Computed values

Task: estimate the HSE06 hybrid DFT result for CN in #58.
Answer: calculated band gap 5.4 eV

Task: estimate the optPBE-vdW result for Ni3CuAl4 in #123.
Answer: calculated band gap 0.0 eV

Q: What does DFT (PBEsol) give for CaO3 in Aea2 (+1.5% biaxial strain in the (001) plane)?
A: The calculated band gap is 2.3 eV.

Task: estimate the SCAN result for PbGe4C in #119 (at 3 GPa).
Answer: calculated band gap 0.0 eV

Task: estimate the HSE06 hybrid DFT result for SrAl2Te4 in #125 ((110) biaxial strain, ε_∥ = -3%, ε_⊥ = 0).
Answer: calculated band gap 1.9 eV

Task: estimate the GW (G0W0@r²SCAN) result for NaMoTl2F6 in #225 (-1% (111) biaxial strain).
Answer: calculated band gap 3.5 eV

Q: What does DFT (PBEsol) give for GaAl3P2Sb2 in #115 (uniaxial strain ε = +2% along [001])?
A: The calculated band gap is 0.7 eV.

Q: What does HSE06 hybrid DFT give for Rb2KCl3 in #164?
A: The calculated band gap is 6.3 eV.

Q: What does HSE06+D3(BJ) give for β-gallium(II) sulfide (uniaxial strain ε = -0.75% along [0001])?
A: The calculated band gap is 2.4 eV.
As measured, unstrained GaS (beta polytype, hexagonal, P63/mmc) has a band gap of 2.59 eV (77 K).

Q: What does LDA (VWN) give for Ge7C in #6?
A: The calculated band gap is 0.0 eV.

Q: What does DFT (PBEsol) give for Al7P2N3Sb2 in #160?
A: The calculated band gap is 0.0 eV.

Task: estimate the GW (G0W0@r²SCAN) result for CsAu2Cl2I in #11.
Answer: calculated band gap 2.2 eV

Q: What does DFT-LDA give for titanium orthosilicate in #65 (+4.5% shear, axes [010] and [001])?
A: The calculated band gap is 1.0 eV.

Task: estimate the HSE06 hybrid DFT result for BaRh2Sn2 in #139.
Answer: calculated band gap 0.0 eV

Task: estimate the DFT (PBEsol) result for ordered Sc0.25Al0.75N in #6 (+1% (100) biaxial strain).
Answer: calculated band gap 3.4 eV

Task: estimate the B3LYP result for rocksalt lead selenide in #225 (-3.6% [111] uniaxial strain, lateral dimensions fixed).
Answer: calculated band gap 1.1 eV
Experimentally, unstrained PbSe (halite, Fm-3m) has a band gap of 0.26 eV (298 K).